HSE12 gives Al3BInSb5 (R3m, #160) a computed energy band gap of 0.00 eV.
r²SCAN+SOC gives HfMoTaW (Cmm2, #35) (lattice parameters set to TiTaWMo values) an electronic DOS in a window of about ±0.2 eV centered on the Fermi energy of 0.877 states/eV per atom and a mean Fermi velocity ⟨vF⟩ of 4.585 10⁵ m/s.
DFT (PBEsol) gives NbNi3 (P63/mmc) a stiffness matrix element C33 of 407.4 GPa, a stiffness matrix element C44 of 73.29 GPa, a Poisson's ratio νH in the Hill approximation of 0.311, a longitudinal sound speed in the polycrystalline material of 6.287 km/s, a shear sound speed (polycrystalline) of 3.293 km/s and an elastic-constant Debye temperature TD of 480.4 K.
HSE12s gives Ge3Si4 (R3m, #160) a computed energy band gap of 0.91 eV.
hybrid DFT (HSE06) predicts that Al2Ca3Te6 (R3, #146) has a computed energy band gap of 1.48 eV.
CHGNet 0.3.0 (machine-learned potential) gives Al4AsB2P5 (P3m1, #156) ((0001)-plane biaxial strain: +1.5%, cell clamped out of plane) a lowest zone-centre optic mode frequency (negative when imaginary) of 19.82 cm⁻¹.
DFT (r2SCAN) gives AlNiP (F-43m, #216) a lowest zone-centre optic mode frequency (negative when imaginary) of 260.2 cm⁻¹.
DFT (PBEsol) gives Al2Ga3N2Sb3 (I-4m2, #119) a lowest zone-centre optic mode frequency (negative when imaginary) of 27.82 cm⁻¹.
DFT (PBEsol) predicts that Ti2C (P42/mnm) has a ρ0λ along c of 9.181 10⁻¹⁶ Ω m².
DFT (r2SCAN) gives KLi2SbSe4 (I-42m, #121) an atomic volume of 27.6 Å^3/atom.
AM05 predicts that CoGaMn2 (P4mm, #99) (lattice parameters set to Mn2CoAl values) (remark: doubtful) has a computed energy band gap of 0.00 eV. Experimentally, unstrained CoGaMn2 (F-43m) has a band gap of 0 eV (metallic, no gap).
HISS predicts that CaPt2SnTi (I-4m2, #119) has an atomic volume of 20.4 Å^3/atom.